Simulation summary

compound  symmetry  case  observed  theory  remark  result
Hf<sub>3</sub>Se<sub>5</sub>S  -  sheet, +2.4% biaxial strain in its plane  -  GGA-PBE  -  effective mass of electrons 0.40 m0
trigonal Ga<sub>2</sub>AlNAs<sub>2</sub>  P3m1, trigonal  -0.75% biaxial strain in the (0001) plane  -  GGA-PBE  -  density of states within about 0.2 eV of the Fermi energy 0.106 states/eV per atom; strain energy per atom 1.191 meV/atom; average in-plane normal stress (+ tensile, − compressive) -1.136 GPa
TaCrN2  P4/mmm  -  -  optB88-vdW  doubtful  mean Fermi speed 5.878 10⁵ m/s
orthorhombic CrMoNi<sub>6</sub>  Pmm2, orthorhombic  -  -  GGA-PBE  -  density of states within about 0.2 eV of the Fermi energy 1.069 states/eV per atom; spin polarization around the Fermi energy 24.68 %; highest spin magnetic moment among all atomic sites 1.777 μB
hexagonal ordered Ru<sub>2</sub>Ge<sub>0.5</sub>Si<sub>0.5</sub>  P-6, hexagonal  -  -  GGA-PBE  -  formation energy from the elements -0.12 eV/atom
hexagonal FeSe  P6<sub>3</sub>/mmc, hexagonal  +0.75% biaxial strain in the (0001) plane  unstrained FeSe (P63/mmc): volume 17.02 Å³/atom (diffraction)  GGA-PBE  -  volume 16.1 Å3/atom
TaOS  Cmmm  -  -  GGA-PBEsol  -  crystallographic density D<sub>x</sub> 8.390 g/cm³; nearest-neighbor distance averaged over all atoms 2.170 angstrom; a-axis lattice constant 6.713 angstrom; b 8.508 angstrom; length of lattice vector c 3.174 angstrom; Ta-site bond distance averaged over the first neighbor shell 2.051 angstrom
orthorhombic SrLuCuS<sub>3</sub>  Cmcm, orthorhombic  -  -  BLYP  -  formation energy from the elements -1.77 eV/atom